Calculated properties

ZrSiO4 in I41/amd, (110) surface, 4.7 Å film; GLLB-SC; calculated minimum direct energy gap 7.255 eV
CoFeSi4 in No. 12; GGA-PBEsol; lattice parameter a 12.49 angstrom; unit cell dimension b 3.759 angstrom; c-axis lattice parameter 6.541 angstrom; ρ_calc 4.987 g/cm^3; average nearest-neighbor distance ⟨dNN⟩ 2.301 angstrom; angle β between the conventional lattice vectors a and c 100.1 °
germanium(IV) oxide (GeO2), thin (001)-oriented layer, thickness ≈ 11 Å, S substituted for the outermost O; PBE0@PBE; calculated bandgap energy 3.5 eV
Cd3Se2S in Cc; r²SCAN; ρ_calc 5.280 g/cm^3; average nearest-neighbor distance ⟨dNN⟩ 2.584 angstrom; lattice parameter a 7.406 angstrom; unit cell dimension b 12.83 angstrom; c-axis lattice parameter 7.402 angstrom; angle β between the conventional lattice vectors a and c 109.4 °
Li2Si in No. 166, neutral vacancy on the Si sublattice, calculated in a cell of 24 atoms; r²SCAN (remark: doubtful: the result may have an error that comes from the set-up or the analysis); average outward displacement of the defect's nearest neighbors -0.336 angstrom
Ta2Ti3Si3 in No. 40, Sc substituting for Ta (15-fold site), 12.5% Sc-doped; r²SCAN; lattice parameter a 5.184 angstrom; unit cell dimension b 7.526 angstrom; c-axis lattice parameter 12.96 angstrom; average of the 15 shortest interatomic distances from the doping site 3.057 angstrom; ΔV/V (per-atom volumes) 1.019 %
Al3In2Sb5(11-20) surface in No. 160, thickness t = 6.7 Å; GGA-PBEsol; surface energy 0.6 J/m2
TiZrBa2O6 in No. 99, neutral H at an interstitial site, calculated in a cell of 30 atoms; GGA-PBE; maximum atomic displacement in the host lattice 0.425 angstrom
Si5GeN8 in Pm; HSE06@PBE; calculated width of the largest electronic gap close to EF 5.503 eV; calculated ε(lowest unoccupied) − ε(highest occupied) 5.503 eV
L12 FePt3(111) surface in No. 221, thickness t = 6.7 Å; r²SCAN (remark: not the ground state); workfunction 5.3 eV
Al3GaAs3Sb in No. 160, neutral As-on-Ga antisite, supercell size: 32 atoms, reference: pure elements; GGA-PBE (remark: doubtful: it includes the strain energy of another functional's geometry); formation enthalpy 1.7 eV
HfZrNbN3 in Imm2, (010) surface, 9.0 Å film; PET-OMAD-S (machine-learned potential); surface energy 1.3 J/m2
Ge2Si in P3m1, neutral Si-on-Ge antisite (site 3 of 8), 36-atom cell; LDA; calculated width of the largest electronic gap close to EF 0.443 eV; calculated ε(lowest unoccupied) − ε(highest occupied) 0.443 eV
IrTe2 in C2/m, (001) surface, 9.0 Å film; GGA-PBE; average nearest-neighbor distance ⟨dNN⟩ 2.604 angstrom; separation of the film's two opposite outermost atomic planes 7.834 angstrom; smallest interatomic separation 2.529 angstrom
W3Nb(010) surface in No. 65, thickness t = 9.0 Å; GGA-PBEsol; surface energy 3.3 J/m2
Cd2Sn2AsP3 in C2; GGA-PBEsol; formation energy per atom -0.1 eV atom⁻¹
Zr2Au in I4/mmm, Ag substituting for Au, 1 in 9; SevenNet-l3i5 (machine-learned potential); energy of substitution 0.9 eV
FeCr2O4 in Fd-3m, neutral Cr vacancy, 28-atom cell; GGA-PBEsol; density of states within about 0.4 eV of the Fermi energy 0.291 states/eV per atom; DOS spin polarization near EF 99.78 %; net spin magnetisation per cell 2 Bohr magnetons; largest atomic spin magnetic moment 3.205 Bohr magnetons
tetragonal spinel manganomanganic oxide, Fe substituting for Mn (site 1 of 2), 1-in-12 replacement; HSE; calculated width of the largest electronic gap close to EF 0.835 eV; calculated ε(lowest unoccupied) − ε(highest occupied) 0.779 eV; net spin magnetisation per cell 13 Bohr magnetons; largest atomic spin magnetic moment 4.425 Bohr magnetons
Sn2Ni3Cu, thin (001)-oriented layer, thickness ≈ 13 Å, indexed as {001} in the underlying tetragonal cell, Al substituted for the outermost Sn; GGA-PBE; density of states within about 0.2 eV of the Fermi energy 0.540 states/eV per atom
2H-tungsten(IV) sulfide in No. 194, neutral H at an interstitial site, calculated in a cell of 24 atoms; LDA; calculated width of the largest electronic gap close to EF 0.513 eV; calculated ε(lowest unoccupied) − ε(highest occupied) 0.000 eV [experimental value: undoped WS2 (2H, P63/mmc): band gap = 1.35 eV]
δ-gallium monoselenide in No. 186, 2D sheet, number of layers: 3; PBE+D3(BJ); E_vac − E_VBM 5.3 eV [experimental value: GaSe (P-6m2): ionisation energy = 5.4 eV (ultraviolet photoemission in ultrahigh vacuum)]
MgCaGe(110) surface in No. 216, thickness t = 9.6 Å; GGA-PBE; E_vac − E_VBM 3.6 eV
AlInCdO4(11-20) surface in No. 160, thickness t = 5.0 Å; GGA-PBE; average nearest-neighbor distance ⟨dNN⟩ 1.958 angstrom; separation of the film's two opposite outermost atomic planes 3.933 angstrom; smallest interatomic separation 1.776 angstrom